Simulation summary

Crystal	Symmetry	Case	Functional	Result	lab value
YScGaN₃	P3m1	-	PBE	hole mass (harmonic mean over directions) 0.653 m_e	-
zincblende carborundum	-	+2.4% [110] uniaxial strain, lateral dimensions fixed	rSCAN	hole mass (harmonic mean over directions) 0.476 m_e; energy relative to the unstrained cell 9.465 meV/atom; uniaxial stress, positive in tension 12.08 GPa	unstrained SiC (3C, F-43m): hole mass = 0.45 m_e
Bi2O2Se	I4/mmm	+1.5% biaxial strain in the (001) plane	r2SCAN	hole mass (harmonic mean over directions) 0.522 m_e	unstrained Bi2O2Se (I4/mmm): hole mass = 2.41 m_e (single crystal, longitudinal, ARPES)
SrMg₂Sb₂	P-3m1	-	PBEsol	hole mass (harmonic mean over directions) 0.235 m_e; shear modulus (Hill average) 26.98 GPa; Young's modulus (Hill average) 66.32 GPa; elastic constant C11 79.58 GPa; elastic constant C12 26.03 GPa	-
w-boron nitride	P6₃mc	(11-20) in-plane biaxial strain of -1.6%	mBJ	hole mass (harmonic mean over directions) 0.711 m_e	-
NaN3	R-3m	+1% uniaxial strain along [0001]	r2SCAN	hole mass (harmonic mean over directions) 2.135 m_e; energy relative to the unstrained cell 0.452 meV/atom; uniaxial stress, positive in tension 0.909 GPa	-
BeZnS2	P-4m2	-2.4% uniaxial strain along [001]	PBE	hole mass (harmonic mean over directions) 0.447 m_e; energy relative to the unstrained cell 2.661 meV/atom; uniaxial stress, positive in tension -1.950 GPa	-
AgAlTe₂ (silver aluminum ditelluride)	I-42d	-	PBEsol	hole mass (harmonic mean over directions) 0.227 m_e; shear modulus (Hill average) 17.58 GPa; Young's modulus (Hill average) 47.21 GPa; elastic constant C11 66.19 GPa; elastic constant C12 42.24 GPa; elastic constant C13 42.94 GPa	-